Compound	Space group	Theory	Sound velocity, longitudinal [km/s]	Transverse elastic wave velocity [km/s]	Debye temperature (ΘD) [K]	measured
C2CoLu	Amm2	RPBE	5.63	3.21	462	Debye temperature = 444 K (orthorhombic CeNiC2-type, calorimetric, low temperature specific heat)
Cr3Ir	Pm-3n	SCAN	5.77	3.29	466	Debye temperature = 449 K (A15)